| crystal | space group | case | functional | remark | result | lab value |
|---|---|---|---|---|---|---|
| In1 Sn1 | C2/m, no. 12 | - | MACE-MPA-0 (machine-learned potential) | doubtful | volume 27 Å³ per atom | - |
| gray tin (elemental tin) | - | - | GGA-PBE | - | volume 37 Å³ per atom | volume 34.19 Å³/atom (diffraction) |
| Fe2 Ni1 Pt1 | P2/m, no. 10 | - | r²SCAN | - | magnetic moment 1.8 μB per atom | - |
| ordered Hf0.5Ti0.5Ge | Cmmm, no. 65 | - | GGA-PBE | - | longest distance from Hf to its first shell of neighbours 3.137 Å | - |
| Bi1 Ga1 Ru3 Y1 | P-6m2, no. 187 | - | WC | - | density of states within about 0.2 eV of the Fermi level 1.151 states/eV per atom; largest spin moment on one atom 0.000 μB | - |
| N2 Ta1 V1 | P-6, no. 174 | - | PET-OMAD-S (machine-learned potential) | - | formation energy -1.2 eV per atom | - |
| Be1 Cd3 S3 Se1 | R3m, no. 160 | - | RPBE | - | electron effective mass 0.15 electron masses | - |
| AlGa2As3 | P3m1 | - | MACE-MPA-0 (machine-learned potential) | - | shear modulus (Hill average) 34.05 GPa; Young's modulus (Hill average) 88.11 GPa; Poisson's ratio (Hill average) 0.294; Vickers hardness (empirical estimate) 5.142 GPa; longitudinal speed of sound in a polycrystal 5.035 km/s; transverse speed of sound in a polycrystal 2.721 km/s | - |
| CsCl-type iron monoaluminide | - | +2.4% (001) biaxial strain, out-of-plane dimension fixed | GGA-PBE | - | mean distance to the nearest neighbour 2.529 Å; shortest distance from Al to its first shell of neighbours 2.529 Å; longest distance from Al to its first shell of neighbours 2.529 Å | - |
| ZrTiN2 | Cmmm | - | r2SCAN+rVV10 | - | density of states within about 0.4 eV of the Fermi level 0.383 states/eV per atom | - |
| ZnO | F-43m | - | GGA-PBE | doubtful: it includes the strain energy of another functional's geometry | formation energy -1.4 eV per atom | ZnO (zincite, P63mc): formation enthalpy -348.3 kJ/mol, or -1.805 eV/atom (298 K) |
| Al3 As1 B3 N5 | Amm2, no. 38 | - | HSE | - | calculated band gap 0.0 eV | - |
| RuPtPdNi | Pmmm | - | optB86b-vdW | - | volume 14 Å³ per atom | - |
| Ge2 O6 Ti1 | C222, no. 21 | - | rigid-ion Morse (force field) | - | volume 18 Å³ per atom | - |
| ordered Hf0.5Zr0.5SeTe | - | free-standing 2D crystal, +2.4% in-plane biaxial strain | LDA | doubtful | work function 5.0 eV | - |
| ordered CdSe0.5Te0.5 | P-4m2, no. 115 | - | MACE-MPA-0 (machine-learned potential) | - | shear modulus (Hill average) 12.67 GPa; Young's modulus (Hill average) 34.02 GPa; energy relative to the P3m1 structure 1.68 meV/atom; Poisson's ratio (Hill average) 0.343; longitudinal speed of sound in a polycrystal 3.138 km/s; transverse speed of sound in a polycrystal 1.536 km/s | - |